{"formula": "AlCu₄", "sg": "Cmmm, #65", "xc": "DFT (r2SCAN)", "D(E) averaged from about 0.2 eV below to about 0.2 eV above EF [states/eV per atom]": 0.308, "direction-averaged ωp [eV]": 7.795, "ρ × λ (directional average) [10⁻¹⁶ Ω m²]": 8.356}
{"formula": "In2Ga2AsP3", "sg": "Pm", "xc": "DFT (r2SCAN)", "volume [Å^3/atom]": 23.5}
{"formula": "Y₄ScN₅", "sg": "I4/m, #87", "xc": "PET-MAD-S 1.6 (machine-learned potential)", "elastic modulus C44 [GPa]": 123.5, "polycrystalline Poisson's ratio ν (Hill average)": 0.178, "polycrystalline longitudinal sound velocity [km s⁻¹]": 7.558, "S-wave velocity of the polycrystalline material [km s⁻¹]": 4.732, "Debye temperature from elastic constants [K]": 642.1}
{"formula": "CuIrZr", "sg": "Cmcm, #63", "xc": "optB88-vdW", "D(E) averaged from about 0.2 eV below to about 0.2 eV above EF [states/eV per atom]": 0.549}
{"formula": "purple plague (AuAl2)", "sg": "Fm-3m", "case": "-1.2% biaxial strain in the (001) plane", "xc": "r2SCAN-L", "volume [Å^3/atom]": 18.0, "observed": "unstrained AuAl2 (Fm-3m): volume = 18.00 Å³/atom (diffraction)"}
{"formula": "TiMoSiGe₃", "sg": "C2, #5", "case": "biaxial ε∥ = -0.75%, (010) plane", "xc": "BEEF-vdW", "volume [Å^3/atom]": 15.2}
{"formula": "CsK2AgO2", "sg": "I4/mmm", "xc": "hybrid DFT (HSE06)", "volume [Å^3/atom]": 24.3}
{"formula": "PbMn", "sg": "P2₁3, #198", "xc": "hybrid DFT (HSE06)", "remark": "without LO-TO splitting", "highest phonon wavenumber at q = 0 (without LO–TO splitting) [cm^-1]": 137}